Within PBE, the (11-20) surface of Pb5S4Se [R-3m] (4.2 Å film) is found to have an ionisation energy of 4.71 eV.
Within PBE, pyrite platinum diphosphide(001) surface (5.7 Å thin film) is found to have an ionisation energy of 5.39 eV.
Within PBEsol, ordered Sc0.8Al0.2N(110) surface [I4/m, #87] (14.7 Å thin film) is found to have an ionisation energy of 3.52 eV.
Within LDA, Cs2PdI6(100) surface [I4/mmm, #139] (17.7 Å thin film) is found to have an ionisation energy of 6.06 eV.
A free-standing 2D crystal of In3GaTe2Se2 [Cm, #8] (1L) was studied in HSE06 (remark: doubtful), where its ionisation energy equals 6.11 eV.
ZrGe2SiO8(100) surface [Cmmm, #65] (9.3 Å thin film) was studied in HSE06@PBE, where its ionisation energy equals 8.13 eV.
Within PBEsol, Ag2CeYSe4(100) surface [C2/m, #12] (12.3 Å thin film) is found to have an ionisation energy of 3.82 eV.
MgSn2Br6(10-10) surface [P-31m, #162] (18.2 Å thin film) was studied in HSE06@PBE, where its ionisation energy equals 6.19 eV.
Within PBEsol, NaCl-type barium telluride(110) surface (7.4 Å thin film) is found to have an ionisation energy of 3.61 eV. Experiment gives BaTe (cubic, Fm-3m) an ionisation energy of 4.8 eV (298 K, photoelectric threshold).
The point defect V_Te[0] in a sheet of TiSTe (with +3% equibiaxial in-plane strain applied to a 36-atom cell) was studied in PBE (remark: doubtful), where its ionisation energy equals 5.02 eV.
A free-standing 2D crystal of CdI2-type tin diselenide (thickness of 5 layers) was studied in r2SCAN, where its ionisation energy equals 6.13 eV.
Within HSE06@PBE, magnesium metasilicate(100) surface [C2/m, #12] (18.5 Å thin film) is found to have an ionisation energy of 9.10 eV.
Within PBEsol, YLuO3(11-20) surface [P63/mmc, #194] (3.6 Å thin film) is found to have an ionisation energy of 5.19 eV.
Within PBE, the (001) surface of NaSi2 [P4132] (6.4 Å film) is found to have an ionisation energy of 4.12 eV.
A free-standing 2D crystal of gallium(II) sulfide [R-3m, #166] (1L) was studied in HSE06, where its ionisation energy equals 6.85 eV. In experiments on GaS (P63/mmc), the ionisation energy is 6.5 eV.
Within HSE06, a free-standing 2D crystal of GaAlO3 [R3m, #160] (1L) (remark: doubtful) is found to have an ionisation energy of 9.66 eV.
A sheet of Sn2SSe [Amm2] (3 layers) was studied in rev-vdW-DF2 (remark: doubtful), where its ionisation energy equals 4.53 eV.
Within HSE06@PBE, a free-standing 2D crystal of antimony telluride [Pnma, #62] (thickness of 2 layers) is found to have an ionisation energy of 4.73 eV.
Within LDA, a sheet of WSSe [R3m] (3 layers) (remark: doubtful) is found to have an ionisation energy of 4.08 eV.
A free-standing 2D crystal of Si3C5 was studied in PBEsol, where its ionisation energy equals 4.95 eV.
Within PBE, tetragonal barium peroxide(001) surface [I4/mmm, #139] (3.5 Å thin film) is found to have an ionisation energy of 4.22 eV.
A free-standing 2D crystal of alpha-germanium selenide (1L) was studied in HSE06@PBE, where its ionisation energy equals 4.75 eV. As measured, GeSe (orthorhombic (GeS-type, Pnma)) has an ionisation energy of 5.47 eV (photoemission).
Cd2ZnS2Se(11-20) surface [P3m1, #156] (6.2 Å thin film) was studied in PBE, where its ionisation energy equals 5.84 eV.
A free-standing 2D crystal of aluminum chloride [C2/m, #12] (1L) was studied in r2SCAN+D4, where its ionisation energy equals 8.29 eV.
Within PBE+D3(BJ), a free-standing 2D crystal of BiSb3SeTe5 [Cm, #8] (1L) is found to have an ionisation energy of 4.95 eV.
A neutral Te-on-S antisite (3-fold site) in a sheet of GeSb2S2Te2 (28-atom cell) was studied in PBE (remark: doubtful), where its ionisation energy equals 5.09 eV.
Within optB88-vdW, a free-standing 2D crystal of Zn2AsBr [R3m, #160] (1L) (remark: doubtful) is found to have an ionisation energy of 4.24 eV.
Within HSE06@PBE, a free-standing 2D crystal of 4H-tin disulfide [P63mc, #186] (thickness of 5 layers) (remark: doubtful) is found to have an ionisation energy of 7.13 eV. In the lab, SnS2 (P-3m1) shows an ionisation energy of 6.44 eV (single crystal, 300 K, slight surface contamination, possible band bending, XPS).
Within r2SCAN, lithium nitride(10-10) surface [P6/mmm, #191] (12.5 Å thin film) is found to have an ionisation energy of 2.83 eV.
Within PBE, nickel tungstate(001) surface [P2/c, #13] (5.0 Å thin film) is found to have an ionisation energy of 6.52 eV.
Within PBEsol+D3(BJ), HgInAlO4(11-20) surface [R3m, #160] (8.4 Å thin film) is found to have an ionisation energy of 6.11 eV.
A sheet of BiSbSe3 [R3m] (1 layer) was studied in LDA, where its ionisation energy equals 5.90 eV.